* BiAg3S3 in R3c, no. 161: HSE calculated smallest direct band-gap energy Eg,dir 2.11 eV
* β-mercury diiodate: HSE calculated smallest direct band-gap energy Eg,dir 4.28 eV
* Bi3Tm2Tl5Te10 in C2/m, no. 12: HSE (remark: 4f levels left out) calculated smallest direct band-gap energy Eg,dir 1.40 eV
* chalcopyrite BeSiP2: r2SCANh calculated smallest direct band-gap energy Eg,dir 1.93 eV, crystallographic density Dx 2.47 g cm⁻³, E_hull (compound itself excluded from the hull) -156 meV atom⁻¹
* Sn2InCsS6 in P-31m, no. 162: HSE calculated smallest direct band-gap energy Eg,dir 2.77 eV
* HgO in P4122: HSE calculated smallest direct band-gap energy Eg,dir 3.11 eV
* TaKO2 in R-3m, no. 166: HSE calculated smallest direct band-gap energy Eg,dir 2.19 eV
* CaTa2O4 in Pmc21: HSE calculated smallest direct band-gap energy Eg,dir 2.65 eV
* SnLuLi in F-43m, no. 216: r²SCAN calculated smallest direct band-gap energy Eg,dir 1.10 eV
* PuMnF6 in Fm-3m, no. 225: r2SCAN+U calculated smallest direct band-gap energy Eg,dir 1.03 eV
* Sn2AcBr7 in P21/m, no. 11: HSE calculated smallest direct band-gap energy Eg,dir 3.04 eV
* half-Heusler TiNiSn in F-43m: r²SCAN calculated smallest direct band-gap energy Eg,dir 1.36 eV
* BeNa2As2 in P-421m, no. 113: HSEsol calculated smallest direct band-gap energy Eg,dir 1.35 eV, crystallographic density Dx 3.64 g cm⁻³, E_hull (compound itself excluded from the hull) 77 meV atom⁻¹
* SnCaN2 in I-42d, no. 122, no spin: r²SCAN calculated smallest direct band-gap energy Eg,dir 1.71 eV; vs lab value: SnCaN2 (R-3m): band gap = 2.3 eV (UV-vis diffuse reflectance)
* InVO3 in Pmmn: HSE calculated smallest direct band-gap energy Eg,dir 2.59 eV
* CuGe2N3 in Cmc21, no. 36: HSE calculated smallest direct band-gap energy Eg,dir 1.69 eV
* Pb2SrF6 in P-62m, no. 189: HSE calculated smallest direct band-gap energy Eg,dir 4.59 eV, crystallographic density Dx 7.39 g cm⁻³, E_hull (compound itself excluded from the hull) 38 meV atom⁻¹
* CuLiO2 in C2/m, no. 12: HSEsol calculated smallest direct band-gap energy Eg,dir 2.86 eV, crystallographic density Dx 4.72 g cm⁻³, E_hull (compound itself excluded from the hull) 20 meV atom⁻¹
* RuP3 in C2/c, no. 15: HSE calculated smallest direct band-gap energy Eg,dir 1.78 eV, crystallographic density Dx 5.36 g cm⁻³, E_hull (compound itself excluded from the hull) 69 meV atom⁻¹
* InTl4S3 in I4/m, no. 87: HSE calculated smallest direct band-gap energy Eg,dir 1.32 eV
* Cr2O4(IO3) in P1: r2SCAN+rVV10 calculated smallest direct band-gap energy Eg,dir 1.34 eV
* magnesium hafnate (MgHfO3) in R32, no. 155: PBE0 calculated smallest direct band-gap energy Eg,dir 7.15 eV, crystallographic density Dx 7.25 g cm⁻³, E_hull (compound itself excluded from the hull) 66 meV atom⁻¹
* WNiCa2O6 in P21/c, no. 14: r2SCAN+U calculated smallest direct band-gap energy Eg,dir 3.44 eV
* Co2KO4 in P21/m, no. 11: HSE calculated smallest direct band-gap energy Eg,dir 2.19 eV
* Zr4I5Br3 in Cm, no. 8: HSEsol calculated smallest direct band-gap energy Eg,dir 1.01 eV, crystallographic density Dx 5.89 g cm⁻³, E_hull (compound itself excluded from the hull) 17 meV atom⁻¹
* RuAlBa2O6 in P4/mmm, no. 123: r²SCAN calculated smallest direct band-gap energy Eg,dir 1.18 eV
* ScAuO2 in R-3m, no. 166: HSE calculated smallest direct band-gap energy Eg,dir 2.95 eV, crystallographic density Dx 8.23 g cm⁻³, E_hull (compound itself excluded from the hull) 18 meV atom⁻¹
* Rb4I3Br in R-3m: HSE calculated smallest direct band-gap energy Eg,dir 4.89 eV
* GaMnN2 in Pna21, no. 33: r²SCAN calculated smallest direct band-gap energy Eg,dir 0.35 eV
* VCuK2S4 in Fddd, no. 70: HSE calculated smallest direct band-gap energy Eg,dir 2.51 eV
* Pb2TlKS3 in C2/m, no. 12: HSE calculated smallest direct band-gap energy Eg,dir 1.81 eV
* tin dichloride (SnCl2) in Pmn21, no. 31: HSE calculated smallest direct band-gap energy Eg,dir 3.98 eV; vs lab value: SnCl2 (Pnma): band gap = 3.9 eV (300 K, diffuse reflectance)